Calculated properties

Compound & Space group & System & Theory & Remark & Result & experiment \\
\hline
Cd2GeAs4 & Pnma & V substituting for Cd, 1 in 8 & GGA-PBEsol & doubtful: the moment doesn't fit the electron count, so bands are partly filled on this k-mesh & net spin moment of the cell 2.89 μB; largest spin moment on one atom 2.098 μB & - \\
BaPt2As (110) & I-42d, No. 122 & d_slab = 5.5 Å & r2SCAN meta-GGA & - & work function 3.86 eV & - \\
Sn4SiGe5 & Cm & Bi substituting for Sn (site 2 of 4), 1 in 12 & r2SCAN meta-GGA & - & substitution energy 0.96 eV & - \\
Ta2CrS6 & C2/m, No. 12 & atomically thin sheet, 1-layer slab & r2SCAN+D3(BJ) & - & work function 5.33 eV & - \\
Mn4VPtC2 & Immm, No. 71 & - & HSE06 hybrid DFT & doubtful: the cell and its end members may not have kept one structure & energy of mixing from V5PtC2 and Mn5PtC2 in the Immm structure 811.4 meV/atom & - \\
Sc3P2 (010) & Pnma, No. 62 & d_slab = 3.7 Å & WC & - & work function 2.28 eV & - \\
argutite (germanium(IV) oxide) & - & - & r2SCAN meta-GGA & - & volume 9.3 Å³ per atom & volume = 9.23 Å³/atom (diffraction) \\
ordered SrZr0.5Ti0.5O3 & C2/m, No. 12 & neutral Ti-on-Zr antisite defect (Ti_Zr), vs. pure elements, 40 atoms/cell & OFR2 & doubtful: it includes the strain energy of another functional's geometry & formation energy 0.78 eV & - \\
Au6Cu5 & Immm, No. 71 & - & MACE-MPA-0 (machine-learned potential) & - & volume 15.9 Å³ per atom & - \\
CaLa6Te8 & I4/mmm, No. 139 & neutral Ca-on-La antisite defect (Ca_La), vs. pure elements, 30 atoms/cell & GGA-PBEsol & - & formation energy 0.05 eV & - \\
ordered TiIrCoGa0.5Al0.5 & P-4m2, No. 115 & neutral Co-on-Ti antisite defect (Co_Ti) (site 2 of 2), vs. pure elements, 32 atoms/cell & GGA-PBEsol & - & formation energy 2.23 eV & - \\
Pb4CdTe5 (100) & C2/m, No. 12 & d_slab = 7.7 Å & vdW-DF & - & ionization energy 4.54 eV & - \\
HgSnBi2 & Fm-3m & - & WC & doubtful & density of states within about 0.2 eV of the Fermi level 0.654 states/eV per atom; mean Fermi velocity 8.206 10⁵ m/s & - \\
Ba2In2O5 & C2/m & (001) surface, 5.9 Å film & HISS & - & theoretical band gap 3.31 eV & Ba2In2O5 (Ima2): optical gap = 2.94 eV (at an unstated temperature, by diffuse reflectance spectroscopy, on a polycrystal) \\
Mn2Pt6Ni & Fmmm, No. 69 & - & r2SCAN meta-GGA & not the ground state & density of states within about 0.4 eV of the Fermi level 0.743 states/eV per atom; spin polarisation near the Fermi level 13.51 %; largest spin moment on one atom 3.994 μB & - \\
Zr2MoRh & Fm-3m, No. 225 & - & PET-MAD-S 1.6 (machine-learned potential) & - & shear modulus (Hill average) 58.25 GPa; Young's modulus (Hill average) 154.1 GPa; elastic constant C11 274.1 GPa; elastic constant C12 79.83 GPa; elastic constant C44 40.83 GPa; Poisson's ratio (Hill average) 0.322 & - \\